crystal; symmetry; system; method; volume [Å³/atom]; experiment
BaCrSb2; I4/mmm; uniaxial strain ∥ [001]: -1.6%; PET-OMat-S (machine-learned potential); 31.0; -
monoclinic P2Zn; -; -; r²SCAN; 19.6; P2Zn (P43212): volume = 19.82 Å³/atom (diffraction)
N7Nb2Ti5; C2/m; ordering with C2/m symmetry, 48% of pairs unlike; PET-OMat-S (machine-learned potential); 10.0; -
CuNiV6; Pm-3; -; optB88-vdW; 12.9; -
GaIn2P3; P3m1; uniaxial strain ∥ [0001]: +0.75%; PBEsol; 23.7; -
AsIn3Sb2; P3m1; biaxial ε∥ = +1.5%, (0001) plane; SevenNet-0 (machine-learned potential); 34.7; -
CoAl; R-3m; R-3m order; PBE; 12.4; -
IrO5W; Amm2; biaxial ε∥ = +0.8%, (001) plane; r²SCAN; 13.3; -
Cd2S3Zn; I-4m2; biaxial ε∥ = +3%, (001) plane; AM05; 23.8; -
Co7FeNi8; Fmmm; -; PBE; 11.0; -
Cd2MgO5Zn2; C2/m; uniaxial strain ∥ [100]: -1.5%; PBE; 11.5; -
AsNi2PSe6; Cm; -; rev-vdW-DF2; 20.9; -
α-GaLiO2; -; -; PET-OMat-S (machine-learned potential); 9.2; GaLiO2 (Pna21): volume = 10.75 Å³/atom (diffraction)
AgCuAu2Sn2; Immm; -2% biaxial strain in the (010) plane; PBE; 19.6; -
AuCuPt4Sn2; Amm2; -; LDA; 16.0; -
AsCa2F; R-3m; -; PBE; 22.6; -
Al6CuPt2Ti3; Imm2; -; PET-OMAD-S (machine-learned potential); 14.8; -
CuFI2V; C2/m; under 6 GPa pressure; PBEsol; 20.0; -
NbS7SeW3; Pm; uniaxial strain ∥ [010]: -0.75%; GFN1-xTB (tight binding); 16.9; -
CoFeNiPt; Pmmm; -; WC; 12.0; -
CdMnO2; R-3m; biaxial ε∥ = -1.2%, (0001) plane; SevenNet-l3i5 (machine-learned potential); 12.3; -
B20 RuSi; -; -; SCAN; 12.8; -
Bi4Si3O12; I-43d; +0.8% uniaxial strain along [001]; PET-MAD-S 1.6 (machine-learned potential); 14.5; unstrained Bi4Si3O12 (I-43d): volume = 14.32 Å³/atom (diffraction)
PbSe5Zn4; I4/mmm; under 3 GPa pressure; MACE-MPA-0 (machine-learned potential); 20.8; -
GaLa2O6Sc; Fm-3m; under 5 GPa pressure; PBEsol; 12.0; -
FHSn2; P-4m2; under 6 GPa pressure; LDA; 16.1; -
AgHO6Ta2; R3; -; SevenNet-l3i5 (machine-learned potential); 12.9; -
CaMg2Sb2; P-3m1; uniaxial strain ∥ [11-20]: -1%; PBE; 28.7; unstrained CaMg2Sb2 (P-3m1): volume = 28.51 Å³/atom (diffraction)
MnPtSb; F-43m; -; SevenNet-0 (machine-learned potential); 20.2; volume = 19.96 Å³/atom (diffraction)
LaO6Sn2Ta; C2/m; -; MACE-MPA-0 (machine-learned potential); 15.9; -
AlBi2Ga; Pmc2_1; -; PBEsol; 31.8; -
NaPd10Y; P6/mmm; uniaxial strain ∥ [0001]: -0.8%; SevenNet-l3i5 (machine-learned potential); 18.3; -